DFT results

At the PET-OMAD-S+D3(BJ) (machine-learned potential) level, S3 Se3 Ti1 Zr1 [Pm] shows a volume per atom of 19.0 Å^3/atom.

At the r²SCAN0+SOC level, Br2 Cl2 Cs2 Zn1 [I4/mmm] shows a volume per atom of 33.1 Å^3/atom.

When unstrained CaO (Fm-3m) is measured, the volume is 13.97 Å³/atom (293 K, diffraction). According to SevenNet-l3i5 (machine-learned potential), rock-salt CaO [Fm-3m] (+0.8% biaxial strain in the (111) plane) has a volume per atom of 14.4 Å^3/atom.

According to MS0, Ga1 Pt1 Zr1 [P6_3/mmc] has a volume per atom of 16.9 Å^3/atom.